Calculations on rhombohedral Hf₂Mn₃Fe in R3̄m with DFT-PBEsol yield a lattice constant a of 4.817 Å, a lattice constant c of 12.10 Å, a density of 11.84 g/cm³ and a mean distance to the nearest neighbour of 2.555 Å. With r2SCAN+D3(BJ), we obtain for orpiment (As₂S₃) a lattice constant a of 4.280 Å, a lattice constant b of 9.608 Å, a lattice constant c of 12.17 Å, a density of 3.475 g/cm³, a mean distance to the nearest neighbour of 2.265 Å and a β of the conventional cell of 110.1 °. When As2S3 (P21/c) is measured, a = 4.22, b = 9.57, c = 11.46 Å (monoclinic layered orpiment, powder XRD, on the paper's own axes) and the density is 3.43 g/cm³ (orpiment, 298 K). Calculations on orthorhombic MoIr₂Co in Amm2 with DFT-r2SCAN yield a lattice constant a of 4.306 Å, a lattice constant b of 5.429 Å, a lattice constant c of 9.353 Å, a density of 16.38 g/cm³ and a mean distance to the nearest neighbour of 2.633 Å. Calculations on tetragonal AuCu₂Li in I4̄m2 with DFT-r2SCAN yield a lattice constant a of 3.751 Å, a lattice constant c of 7.471 Å, a density of 10.46 g/cm³, a mean distance to the nearest neighbour of 2.647 Å, a shortest distance from Au to its first shell of neighbours of 2.647 Å and a longest distance from Au to its first shell of neighbours of 2.652 Å. Calculations on CoC4N2H4Br2 in Cmmm with r2SCAN+rVV10 yield a lattice constant a of 7.027 Å, a lattice constant b of 12.40 Å, a density of 3.114 g/cm³ and a mean distance to the nearest neighbour of 1.431 Å. With DFT-PBEsol, we obtain for trigonal FePtF₆ in P3̄1c (opposite spins on successive (0001) layers) a lattice constant a of 4.945 Å, a lattice constant c of 9.280 Å, a density of 6.167 g/cm³ and a mean distance to the nearest neighbour of 1.970 Å. Calculations on tetragonal Cs₂AgPbBr₅Cl in I4mm with DFT-r2SCAN yield a lattice constant a of 7.969 Å, a lattice constant c of 11.01 Å, a density of 4.825 g/cm³ and a mean distance to the nearest neighbour of 2.967 Å. With r2SCAN+rVV10, we obtain for trigonal HfPtSe₂Te₂ in P3̄m1 a lattice constant a of 3.824 Å, a lattice constant c of 12.10 Å, a density of 8.528 g/cm³ and a mean distance to the nearest neighbour of 2.697 Å. With DFT-r2SCAN, we obtain for brunogeierite (GeFe₂O₄) ((111) in-plane biaxial strain of -3%) a lattice constant a of 8.333 Å, a density of 5.719 g/cm³, a mean distance to the nearest neighbour of 1.861 Å, a shortest distance from Fe to its first shell of neighbours of 2.089 Å, a longest distance from Fe to its first shell of neighbours of 2.143 Å and a strain normal to the (111) plane of 3.925 %. When unstrained GeFe2O4 (spinel, Fd-3m) is measured, a = 8.411 Å (normal spinel). When unstrained GeFe2O4 (brunogeierite, Fd-3m) is measured, the density is 5.51 g/cm³ (calculated from X-ray cell). With DFT-r2SCAN, we obtain for InGa3Al2N6 in C222 a lattice constant a of 4.539 Å, a lattice constant b of 13.61 Å, a lattice constant c of 4.536 Å, a density of 5.477 g/cm³, a mean distance to the nearest neighbour of 1.935 Å and a shortest distance from N to its first shell of neighbours of 1.901 Å. Calculations on D023 Pd₃In (uniaxial strain ε = +1% along [001]) with DFT-r2SCAN yield a lattice constant a of 4.071 Å, a lattice constant c of 15.52 Å, a density of 11.21 g/cm³, a mean distance to the nearest neighbour of 2.804 Å, a shortest distance from In to its first shell of neighbours of 2.810 Å and a longest distance from In to its first shell of neighbours of 2.879 Å. With DFT-r2SCAN, we obtain for Pd5Ag2Cu2Sn3 in Imm2 (+2.4% uniaxial strain along [001]) a lattice constant a of 3.969 Å, a lattice constant b of 11.80 Å, a lattice constant c of 8.399 Å, a density of 10.39 g/cm³, a mean distance to the nearest neighbour of 2.715 Å and a shortest distance from Ag to its first shell of neighbours of 2.728 Å. With DFT-HSE06, we obtain for rhombohedral MgCN₂ in R3̄m a lattice constant a of 3.275 Å, a lattice constant c of 14.09 Å, a density of 2.448 g/cm³, a mean distance to the nearest neighbour of 1.465 Å, a shortest distance from N to its first shell of neighbours of 1.219 Å and a longest distance from N to its first shell of neighbours of 1.219 Å. As measured, it has a = 3.273, c = 14.128 Å (powder X-ray diffraction). Calculations on PbZnSe2 in Pmmn with rev-vdW-DF2 yield a lattice constant a of 4.269 Å, a lattice constant b of 4.301 Å, a lattice constant c of 11.85 Å, a density of 6.573 g/cm³ and a mean distance to the nearest neighbour of 2.700 Å. Calculations on monoclinic SrLaO₄ in Cm with DFT-r2SCAN yield a lattice constant a of 6.995 Å, a lattice constant b of 4.094 Å, a lattice constant c of 6.812 Å, a density of 4.982 g/cm³ and a mean distance to the nearest neighbour of 2.019 Å. Calculations on tetragonal Sc₂PdSb₃ in P4̄m2 ((001) in-plane biaxial strain of +1.5%) with DFT-r2SCAN yield a lattice constant a of 3.983 Å, a lattice constant c of 8.743 Å, a density of 6.723 g/cm³, a mean distance to the nearest neighbour of 2.939 Å, a shortest distance from Sb to its first shell of neighbours of 2.817 Å and a longest distance from Sb to its first shell of neighbours of 3.514 Å. Calculations on trigonal InGaWO₆ in P3̄1c (uniaxial strain ε = -0.5% along [0001]) with DFT-HSE06 yield a lattice constant a of 5.070 Å, a lattice constant c of 9.200 Å, a density of 7.532 g/cm³, a mean distance to the nearest neighbour of 1.952 Å, a shortest distance from W to its first shell of neighbours of 1.914 Å and a longest distance from W to its first shell of neighbours of 1.914 Å. With DFT-r2SCAN, we obtain for monoclinic TiTaNiAl₅ in P2 a lattice constant a of 4.938 Å, a lattice constant b of 5.379 Å, a lattice constant c of 4.970 Å, a density of 5.834 g/cm³, a mean distance to the nearest neighbour of 2.667 Å and a β of the conventional cell of 114.4 °. With HSE06+D3, we obtain for SiGeSb2Se6 in R3 a lattice constant a of 6.716 Å, a lattice constant c of 20.75 Å, a density of 5.027 g/cm³ and a mean distance to the nearest neighbour of 2.428 Å. With DFT-PBEsol, we obtain for LuMn6Se8 in Fm-3m (remark: not the ground state) a lattice constant a of 11.89 Å, a density of 4.489 g/cm³, a mean distance to the nearest neighbour of 2.511 Å, a shortest distance from Se to its first shell of neighbours of 2.482 Å and a longest distance from Se to its first shell of neighbours of 2.482 Å. With DFT-HSE06, we obtain for rhombohedral ordered Na₀.₈Li₀.₂I in R3̄m a lattice constant a of 4.511 Å, a lattice constant c of 55.64 Å, a density of 3.726 g/cm³, a mean distance to the nearest neighbour of 3.182 Å, a shortest distance from Na to its first shell of neighbours of 3.223 Å and a longest distance from Na to its first shell of neighbours of 3.237 Å. Calculations on Cu3AuSn6 in R-3m (-1% uniaxial strain along [0001]) with DFT-r2SCAN yield a lattice constant a of 4.416 Å, a lattice constant c of 38.07 Å, a density of 8.523 g/cm³, a mean distance to the nearest neighbour of 2.715 Å, a shortest distance from Au to its first shell of neighbours of 2.629 Å and a longest distance from Au to its first shell of neighbours of 2.889 Å. With DFT-r2SCAN, we obtain for orthorhombic YZn₂Al in Cmcm a lattice constant a of 4.409 Å, a lattice constant b of 10.33 Å, a lattice constant c of 6.496 Å, a density of 5.539 g/cm³ and a mean distance to the nearest neighbour of 2.669 Å. Calculations on tetragonal TaPd in P4/nmm ((001) in-plane biaxial strain of +3%) with DFT-r2SCAN yield a lattice constant a of 3.390 Å, a lattice constant c of 5.887 Å, a density of 14.11 g/cm³, a mean distance to the nearest neighbour of 2.738 Å, a shortest distance from Pd to its first shell of neighbours of 2.738 Å and a longest distance from Pd to its first shell of neighbours of 3.390 Å. With DFT-PBEsol, we obtain for tetragonal BaO₂ a lattice constant a of 3.790 Å, a density of 5.755 g/cm³ and a mean distance to the nearest neighbour of 1.873 Å. As measured, BaO2 (I4/mmm) has a = 3.815, c = 6.851 Å (tetragonal CaC2 type, 298 K) and a density of 5.43 g/cm³ (tetragonal). Calculations on hexagonal NdCo₃Ga₂ in P6/mmm with DFT-PBE yield a lattice constant a of 9.116 Å and a lattice constant c of 3.843 Å. In the lab, it shows a = 8.862, c = 4.105 Å (HoNi2.6Ga2.4 type). Calculations on orthorhombic La₄RhCu₃ in Pmm2 with DFT-PBEsol yield a lattice constant a of 3.949 Å, a lattice constant b of 4.471 Å, a lattice constant c of 10.68 Å, a density of 7.479 g/cm³ and a mean distance to the nearest neighbour of 2.822 Å. With HSE06+D3, we obtain for beta-As2Te3 in R-3m (+2.25% biaxial strain in the (0001) plane) a lattice constant a of 4.114 Å, a lattice constant c of 28.51 Å, a density of 6.350 g/cm³, a mean distance to the nearest neighbour of 2.859 Å, a shortest distance from Te to its first shell of neighbours of 2.829 Å and a longest distance from Te to its first shell of neighbours of 2.978 Å. In the lab, unstrained As2Te3 (R-3m) shows a = 4.047, c = 29.492 Å (300 K, powder diffraction). In the lab, unstrained As2Te3 (monoclinic, C2/m) shows a density of 6.25 g/cm³. With r2SCAN+rVV10, we obtain for rhombohedral Ge₆SnTe₈ in R3̄ a lattice constant a of 9.739 Å, a lattice constant c of 16.94 Å, a density of 5.640 g/cm³ and a mean distance to the nearest neighbour of 2.733 Å. With DFT-PBEsol, we obtain for monoclinic CoPtNi₆Si₈ in Pm a lattice constant a of 5.630 Å, a lattice constant b of 3.371 Å, a lattice constant c of 10.26 Å, a density of 7.088 g/cm³, a mean distance to the nearest neighbour of 2.275 Å and a β of the conventional cell of 90.24 °. With DFT-r2SCAN, we obtain for trigonal Cd₇HgSe₇Te in P3m1 a lattice constant a of 4.385 Å, a lattice constant c of 28.62 Å, a density of 5.812 g/cm³ and a mean distance to the nearest neighbour of 2.673 Å. With DFT-r2SCAN, we obtain for brownmillerite Ba₂In₂O₅ ((001) in-plane biaxial strain of -0.5%) a lattice constant a of 16.62 Å, a lattice constant b of 6.116 Å, a lattice constant c of 6.014 Å, a density of 6.347 g/cm³, a mean distance to the nearest neighbour of 2.214 Å and a shortest distance from O to its first shell of neighbours of 2.040 Å. In experiments on Ba2In2O5 (Ima2), a = 16.754, b = 6.105, c = 5.973 Å (diffraction, on the paper's own axes).